- rutile HfO2 in P42/mnm: PBE mass density 9.143 g/cc, mean nearest-neighbour distance 2.098 Å, lattice parameter along the a axis 4.865 Å, c 3.230 Å, closest interatomic contact involving hafnium 2.098 Å; vs experimental value: HfO2 (phase not stated): density = 10.1 g/cm³
- AlNi in C2/m: PBE mass density 5.760 g/cc, mean nearest-neighbour distance 2.468 Å, lattice parameter along the a axis 8.794 Å, lattice constant b 2.869 Å, c 4.098 Å, conventional unit-cell parameter β 107.1 °; vs experimental value: AlNi (Pm-3m): density = 5.9 g/cm³ (298 K)
- rock-salt NbC in No. 225: PBE mass density 7.724 g/cc, mean nearest-neighbour distance 2.243 Å, lattice parameter along the a axis 4.485 Å, mean distance between the niobium site and the 6 closest atoms 2.243 Å; vs experimental value: density = 7.78 g/cm³ (theoretical density), a = 4.461 Å (γ, fcc (rock-salt))
- Cd5MgS6 in No. 156: PBEsol mass density 4.425 g/cc, mean nearest-neighbour distance 2.502 Å, lattice parameter along the a axis 4.109 Å, c 19.99 Å, mean distance between the sulfur site and the 4 closest atoms 2.511 Å
- CsCl-type CoSi: PBEsol mass density 6.861 g/cc, mean nearest-neighbour distance 2.392 Å, lattice parameter along the a axis 2.762 Å, closest interatomic contact involving cobalt 2.392 Å; vs experimental value: CoSi (FeSi type, P213): density = 6.592 g/cm³ (X-ray)
- PbCdSSe in No. 160: PBEsol mass density 7.487 g/cc, mean nearest-neighbour distance 2.815 Å, lattice parameter along the a axis 4.076 Å, c 19.92 Å, mean distance between the cadmium site and the 6 closest atoms 2.784 Å
- PdIrTi6 in No. 187: PBE mass density 7.486 g/cc, mean nearest-neighbour distance 2.738 Å, lattice parameter along the a axis 5.606 Å, c 4.774 Å, mean distance between the titanium site and the 12 closest atoms 2.849 Å
- CuCdSSe in No. 160: PBEsol mass density 6.699 g/cc, mean nearest-neighbour distance 2.533 Å, lattice parameter along the a axis 3.656 Å, c 18.44 Å, mean distance between the copper site and the 6 closest atoms 2.502 Å
- ScTe in No. 194, initial symmetry P63/mmc: PBEsol mass density 5.909 g/cc, mean nearest-neighbour distance 2.871 Å, lattice parameter along the a axis 4.054 Å, c 13.63 Å, closest interatomic contact involving scandium 2.847 Å; vs experimental value: a = 4.097, c = 13.602 Å (293 K, diffraction); ScTe (hexagonal, P63/mmc): density = 5.65 g/cm³ (298 K)
- Pt4GePb in No. 187: r2SCAN mass density 17.34 g/cc, mean nearest-neighbour distance 2.668 Å, lattice parameter along the a axis 4.543 Å, c 5.682 Å, mean distance between the lead site and the 3 closest atoms 2.623 Å
- 1T-TiSe2 in No. 164: rVV10 mass density 5.078 g/cc, mean nearest-neighbour distance 2.583 Å, lattice parameter along the a axis 3.581 Å, c 6.060 Å, mean distance between the titanium site and the 6 closest atoms 2.583 Å; vs experimental value: density = 5.26 g/cm³ (hexagonal), a = 3.535, c = 6.004 Å (octahedral)
- vacancy-ordered double perovskite Cs2SnCl6 in Fm-3m: PBEsol mass density 3.602 g/cc, mean nearest-neighbour distance 2.717 Å, lattice parameter along the a axis 10.33 Å, mean distance between the cesium site and the 12 closest atoms 3.654 Å; vs experimental value: a = 10.382 Å
- HfSn2TiO8 in No. 2: PBEsol mass density 6.942 g/cc, mean nearest-neighbour distance 2.003 Å, lattice parameter along the a axis 4.742 Å, lattice constant b 5.675 Å, c 5.691 Å, mean distance between the hafnium site and the 6 closest atoms 2.070 Å
- InSc3N4 in No. 12: r2SCAN mass density 5.388 g/cc, mean nearest-neighbour distance 2.241 Å, lattice parameter along the a axis 10.64 Å, lattice constant b 3.226 Å, c 5.570 Å, conventional unit-cell parameter β 99.77 °
- SnAg2Br4Cl2 in No. 139: PBEsol mass density 5.181 g/cc, mean nearest-neighbour distance 2.695 Å, lattice parameter along the a axis 7.683 Å, c 7.872 Å, mean distance between the silver site and the 12 closest atoms 3.525 Å
- Pd5PtCo2 in No. 123: PBEsol mass density 12.77 g/cc, mean nearest-neighbour distance 2.686 Å, lattice parameter along the a axis 3.800 Å, c 7.608 Å, mean distance between the cobalt site and the 12 closest atoms 2.688 Å